{"formula": "MgZn2P2", "sg": "R3m, #160", "xc": "r²SCAN", "magnetic moment [μB/atom]": 0.00}
{"formula": "Ba2OsH6", "sg": "Fm-3m, #225", "xc": "GGA-PBE", "cell volume per atom [Å³/atom]": 14.7}
{"formula": "VRuP2", "sg": "P-3m1", "xc": "r²SCAN", "shear modulus of elasticity [GPa]": 65, "Young's modulus [GPa]": 166}
{"formula": "PbCu3V2O8Cl2", "sg": "Ibam", "xc": "a study of an altermagnet's splitting in HSE06 (with r2SCAN's k-mesh correction)", "remark": "from a coarse k-mesh", "average altermagnetic spin splitting (HSE06) [eV]": 0.031}
{"formula": "Fe3VO6", "sg": "Pna21", "xc": "r2SCAN+U", "formation enthalpy [eV atom⁻¹]": -1.84}
{"formula": "K3N2F9", "sg": "R32, #155", "xc": "HSE", "calculated Eg (direct) [eV]": 6.39}
{"formula": "TmAg4Al", "sg": "Cmc21", "xc": "r²SCAN", "mass per unit volume [g cm⁻³]": 9.42, "total DOS at the Fermi energy [per eV per atom]": 0.166}
{"formula": "ordered Ba0.5Sr0.5O", "sg": "P63/mmc, #194", "xc": "GGA-PBE", "formation enthalpy [eV atom⁻¹]": -2.54}
{"formula": "sodium iron double tungstate", "sg": "P2/c, #13", "xc": "r2SCAN+U", "mass per unit volume [g cm⁻³]": 6.76, "ΔE vs. competing phases [meV per atom]": -15}
{"formula": "ThCuAl", "sg": "P-62m, #189", "xc": "r²SCAN", "cell volume per atom [Å³/atom]": 20.6}
{"formula": "Ni3Mn2F10", "sg": "C2/m, #12", "xc": "GGA-PBE", "mass per unit volume [g cm⁻³]": 4.39, "ΔE vs. competing phases [meV per atom]": 66, "atomization energy per atom [eV atom⁻¹]": 4.17}
{"formula": "SrHfN2", "sg": "P4/nmm", "xc": "GGA-PBE", "formation enthalpy [eV atom⁻¹]": -1.36}
{"formula": "copper(I) bromide", "sg": "P42/mnm, #136", "case": "without spin polarization", "xc": "r²SCAN", "formation enthalpy [eV atom⁻¹]": -0.32, "expt.": "CuBr (sphalerite, F-43m): formation enthalpy -104.6 kJ/mol, or -0.5421 eV/atom"}
{"formula": "NdScSi", "sg": "I4/mmm, #139", "xc": "GGA-PBE", "cell volume per atom [Å³/atom]": 24.4}
{"formula": "Sc5Ga3", "sg": "R-3m, #166", "xc": "r²SCAN", "formation enthalpy [eV atom⁻¹]": -0.50, "expt.": "Sc5Ga3 (P63/mcm): formation enthalpy -0.6156 eV/atom (powder, 298 K, direct synthesis calorimetry)"}
{"formula": "CuNi4O5", "sg": "I4/m", "xc": "r2SCAN+rVV10", "cell volume per atom [Å³/atom]": 9.0}
{"formula": "LaCrSe3", "sg": "Pnma, #62", "xc": "r2SCAN+rVV10", "formation enthalpy [eV atom⁻¹]": -1.62}
{"formula": "K4TiRuO6", "sg": "Amm2, #38", "xc": "r²SCAN", "magnetic moment [μB/atom]": 0.00}
{"formula": "Mn2CoGe2", "sg": "Pmma, #51", "xc": "r²SCAN", "formation enthalpy [eV atom⁻¹]": -0.17}
{"formula": "Ru2Ge", "sg": "Pnma, #62", "xc": "r2SCAN+rVV10", "shear modulus of elasticity [GPa]": 101, "Young's modulus [GPa]": 269}
{"formula": "Li2Ni5H7", "sg": "C2/m, #12", "xc": "r²SCAN", "mass per unit volume [g cm⁻³]": 5.89, "atomization energy per atom [eV atom⁻¹]": 3.21, "total DOS at the Fermi energy [per eV per atom]": 0.25}
{"formula": "Cs4Sn2S5", "sg": "Cm, #8", "case": "compare: mixture", "xc": "BEEF-vdW against the same mixture", "BEEF-vdW energy relative to the mixture of competing phases [meV per atom]": 9}
{"formula": "SrCa(CO3)2", "sg": "P21/c, #14", "xc": "r²SCAN", "shear modulus of elasticity [GPa]": 27, "Young's modulus [GPa]": 72}
{"formula": "P2Br3Cl4", "sg": "R3, #146", "xc": "r2SCAN+D4", "cell volume per atom [Å³/atom]": 31.9}